First-principles data

Compound	Symmetry	Case	Method	Remark	Volume [Å^3/atom]	measured
NiIr2Cu21	P2/m	-	r2SCAN meta-GGA	-	11.7	-
monoclinic ordered AlGeTe$_{0.75}$S$_{0.25}$	#6	-	r2SCAN+D3(BJ)	-	26.7	-
tetragonal MgO$_{10}$	#123	-	DFT-LDA	-	9.9	-
monoclinic HfNbCoSi$_{2}$	#12	-3% (010) biaxial strain	PET-OMat-S (machine-learned potential)	-	14.5	-
rhombohedral TlBiCl$_{6}$	#166	-	BEEF-vdW	-	36.7	-
Ga3B5N6As2	Pmm2	-	r2SCAN+D3(BJ)	-	13.6	-
montroydite (HgO)	Pnma	-0.8% biaxial strain in the (010) plane	PET-OMat-S+D3(BJ) (machine-learned potential)	-	16.8	unstrained HgO (Pnma): volume = 16.07 Å³/atom (diffraction)
orthorhombic SnPtTe$_{4}$	#74	-	DFT (PBEsol)	-	30.3	-
orthorhombic CaPbSn$_{2}$O$_{6}$	#25	at 12 GPa	DFT (PBEsol)	-	12.5	-
orthorhombic Pt$_{4}$NiGa	#65	ferromagnetic (010) planes stacked antiferromagnetically	DFT (PBEsol)	-	14.0	-
tetragonal BaAu$_{2}$F$_{12}$	#115	-	r2SCAN+D3(BJ)	-	16.9	-
87R-SiC	-	+2.4% (11-20) biaxial strain	PET-OMat-S+D3(BJ) (machine-learned potential)	-	10.7	unstrained SiC (R3m): volume = 10.35 Å³/atom (diffraction)
Hf3PbO	Cmcm	-	r2SCAN meta-GGA	-	18.1	-
triclinic CsRbLi$_{2}$SnO$_{4}$	#2	-	r2SCAN meta-GGA	-	17.1	-
orthorhombic MnCo$_{2}$B$_{4}$	#71	-	HISS	doubtful	7.7	-
tetragonal CaCoNiGe$_{2}$	#131	-	MACE-MPA-0 (machine-learned potential)	-	16.5	-
orthorhombic Th$_{4}$N$_{2}$Bi$_{2}$SO	#21	-	LAK	-	24.5	-
trigonal In$_{6}$P$_{4}$AsSb	#156	-	GFN1-xTB (tight binding)	-	27.9	-
MnBeSeTe	P3m1	-	r2SCAN meta-GGA	-	24.1	-
cubic ordered RbCd$_{0.5}$Zn$_{0.5}$F$_{3}$	#225	-	HSE06 hybrid DFT	-	15.9	-
cubic WGaF$_{6}$	#216	-	r2SCAN meta-GGA	doubtful	18.1	-
tetragonal NaCd$_{2}$AlTe$_{4}$	#121	-	AM05	-	34.2	-
HfNb3N4	C2/m	-	PET-MAD-S 1.6 (machine-learned potential)	-	11.2	-
tetragonal TeO$_{2}$Br$_{2}$	#123	-	rev-vdW-DF2	-	24.6	-